First-principles data

| Compound | Symmetry | Case | Theory | Remark | Result | experiment |
|---|---|---|---|---|---|---|
| NaLaTi2S6 | P4/mmm | - | PBEsol | - | D(E) averaged from about 0.2 eV below to about 0.2 eV above EF 0.210 states/eV per atom | - |
| trigonal TaScSe2Te2 | P3m1 | - | MS2 | - | D(E) averaged from about 0.2 eV below to about 0.2 eV above EF 0.638 states/eV per atom | - |
| monoclinic Sn2In2Cu | C2/c | -3% uniaxial deformation along [010] | PBEsol | - | D(E) averaged from about 0.2 eV below to about 0.2 eV above EF 0.406 states/eV per atom; E(ε) − E(0) 5.997 meV atom⁻¹ | - |
| tetragonal Ga2Pt2Y | I4/mmm | -4.5% equibiaxial strain in (110), other strain components zero | optB88-vdW | - | D(E) averaged from about 0.2 eV below to about 0.2 eV above EF 0.509 states/eV per atom | - |
| tetragonal AlFeLa2O6 | P4/mmm | - | LDA | - | D(E) averaged from about 0.2 eV below to about 0.2 eV above EF 0.252 states/eV per atom; spin polarization around the Fermi energy -58.35 %; maximum atom-resolved spin moment 2.029 Bohr magnetons | - |
| rhombohedral ordered Sn0.5Ge0.5 | R3m | +1% biaxial strain parallel to (0001) | RPBE | - | D(E) averaged from about 0.2 eV below to about 0.2 eV above EF 0.156 states/eV per atom | - |
| cubic AlRuCo2 | Fm-3m | in the unit cell of Co2FeAl | LAK | - | D(E) averaged from about 0.2 eV below to about 0.2 eV above EF 0.235 states/eV per atom; average Fermi velocity 8.138 10⁵ m/s; spin polarization around the Fermi energy 31.44 %; maximum atom-resolved spin moment 1.693 Bohr magnetons | - |
| orthorhombic SnSi3C2Ge2 | Cmm2 | - | PBE+D3(BJ) | - | D(E) averaged from about 0.2 eV below to about 0.2 eV above EF 0.209 states/eV per atom | - |
| rhombohedral Mo2N | R-3m | - | r2SCAN | - | D(E) averaged from about 0.2 eV below to about 0.2 eV above EF 0.531 states/eV per atom; average Fermi velocity 4.211 10⁵ m/s | - |
| monoclinic NiPS3 | C2/m | +1% uniaxial deformation along [100] | vdW-DF-cx | not the ground state | D(E) averaged from about 0.2 eV below to about 0.2 eV above EF 0.651 states/eV per atom; spin polarization around the Fermi energy 6.57 %; maximum atom-resolved spin moment 0.835 Bohr magnetons | unstrained NiPS3 (monoclinic layered honeycomb, C2/m): ordered moment = 1.05 μB (for Ni, quoted from earlier experiment) |
| Pd2GaSb | Pmn21 | - | MS2 | - | D(E) averaged from about 0.2 eV below to about 0.2 eV above EF 0.269 states/eV per atom | - |
| trigonal CrMo2WN4 | P3m1 | -0.5% biaxial strain parallel to (0001) | WC | doubtful | D(E) averaged from about 0.2 eV below to about 0.2 eV above EF 0.468 states/eV per atom | - |
| tetragonal Al2CuIr | P4/mmm | at a pressure of 4 GPa | PBEsol | - | D(E) averaged from about 0.2 eV below to about 0.2 eV above EF 0.261 states/eV per atom; average Fermi velocity 7.195 10⁵ m/s | - |
| FeMnCuNi | Pmmm | - | PBE | not the ground state | D(E) averaged from about 0.2 eV below to about 0.2 eV above EF 0.926 states/eV per atom; average Fermi velocity 3.179 10⁵ m/s; spin polarization around the Fermi energy -19.38 %; maximum atom-resolved spin moment 3.101 Bohr magnetons | - |
| NbW2Mo | Pm | -0.75% uniaxial strain along [100] | PBEsol | - | D(E) averaged from about 0.2 eV below to about 0.2 eV above EF 0.425 states/eV per atom; average Fermi velocity 7.558 10⁵ m/s | - |
| tetragonal AgTa | P4/nmm | +3% shear deformation between [110] and [001] | PBEsol | - | D(E) averaged from about 0.2 eV below to about 0.2 eV above EF 0.817 states/eV per atom; average Fermi velocity 4.091 10⁵ m/s; E(ε) − E(0) 4.306 meV atom⁻¹; shear stress 2.648 GPa | - |
| tetragonal AgTe2Se | I4/mmm | -4.5% uniaxial deformation along [001] | WC | doubtful | D(E) averaged from about 0.2 eV below to about 0.2 eV above EF 0.505 states/eV per atom; E(ε) − E(0) 17.40 meV atom⁻¹ | - |
| cubic SnInAgMg | F-43m | in the unit cell of MgAgHgSn | PBEsol | - | D(E) averaged from about 0.2 eV below to about 0.2 eV above EF 0.353 states/eV per atom; average Fermi velocity 8.838 10⁵ m/s | - |
| orthorhombic GaAuIn2P4 | Pmm2 | -1.2% biaxial strain parallel to (100) | PBEsol | - | D(E) averaged from about 0.2 eV below to about 0.2 eV above EF 0.364 states/eV per atom; E(ε) − E(0) 2.900 meV atom⁻¹; mean in-plane stress σ∥ (positive = tensile) -1.540 GPa | - |
| monoclinic Ni2PtCoSi4 | Pm | +1.6% uniaxial deformation along [100] | PBEsol | - | D(E) averaged from about 0.2 eV below to about 0.2 eV above EF 0.274 states/eV per atom; E(ε) − E(0) 1.373 meV atom⁻¹; σ (uniaxial, tension positive) 2.120 GPa | - |
| cubic SnMn3C | Pm-3m | +2% equibiaxial strain in (001), other strain components zero | PBE | - | D(E) averaged from about 0.2 eV below to about 0.2 eV above EF 0.892 states/eV per atom; spin polarization around the Fermi energy -28.06 %; maximum atom-resolved spin moment 1.249 Bohr magnetons; E(ε) − E(0) 14.34 meV atom⁻¹; mean in-plane stress σ∥ (positive = tensile) 9.086 GPa | SnMn3C (Pm-3m): ordered moment = 2.3 μB (for Mn, give or take 0.1, the larger of two different Mn moments, at 6 K, by neutron diffraction, on a powder) |
| CdSn3O4 | Pmm2 | at 4.5 GPa | r2SCAN+D3(BJ) | - | D(E) averaged from about 0.2 eV below to about 0.2 eV above EF 0.089 states/eV per atom | - |
| hexagonal Mg3YSi2 | P6/mmm | - | PBEsol | - | D(E) averaged from about 0.2 eV below to about 0.2 eV above EF 0.462 states/eV per atom | - |
| monoclinic Sn2Ni3Sb2 | C2/m | in the unit cell of Ni3Sn2Bi2 | LAK | - | D(E) averaged from about 0.2 eV below to about 0.2 eV above EF 0.427 states/eV per atom | - |
| cubic Ti | Fm-3m | - | LDA | - | D(E) averaged from about 0.2 eV below to about 0.2 eV above EF 1.659 states/eV per atom; average Fermi velocity 3.610 10⁵ m/s | - |
| hexagonal ordered W0.5Mo0.5N | P-6m2 | +5.4% shear deformation between [11-20] and [0001] | PBE | - | D(E) averaged from about 0.2 eV below to about 0.2 eV above EF 0.455 states/eV per atom; E(ε) − E(0) 24.20 meV atom⁻¹; shear stress 14.37 GPa | - |
| rhombohedral MoWTaN3 | R3 | +1.5% biaxial strain parallel to (0001) | PBEsol | doubtful: the average over energy may be far from the value at the Fermi level itself, and can even change the other way | D(E) averaged from about 0.2 eV below to about 0.2 eV above EF 0.491 states/eV per atom | - |
| tetragonal CaBSiN | P4/nmm | - | PBEsol | - | D(E) averaged from about 0.2 eV below to about 0.2 eV above EF 0.191 states/eV per atom | - |
| CdMn2GeO6 | P-3m1 | - | PBEsol | - | D(E) averaged from about 0.2 eV below to about 0.2 eV above EF 0.344 states/eV per atom; spin polarization around the Fermi energy -7.34 %; maximum atom-resolved spin moment 2.669 Bohr magnetons | - |
| SnPd2Te4Se2 | P3m1 | - | PBE+D3(BJ) | - | D(E) averaged from about 0.2 eV below to about 0.2 eV above EF 0.463 states/eV per atom | - |
| orthorhombic Ni2PtFe | Pmmm | +2.4% biaxial strain parallel to (001) | LDA | - | D(E) averaged from about 0.2 eV below to about 0.2 eV above EF 1.285 states/eV per atom; average Fermi velocity 2.385 10⁵ m/s; spin polarization around the Fermi energy -49.92 %; maximum atom-resolved spin moment 2.694 Bohr magnetons; E(ε) − E(0) 15.34 meV atom⁻¹; mean in-plane stress σ∥ (positive = tensile) 8.581 GPa | - |
| rhombohedral NiPt2CoSi2 | R3m | at a pressure of 12 GPa | WC | - | D(E) averaged from about 0.2 eV below to about 0.2 eV above EF 0.617 states/eV per atom | - |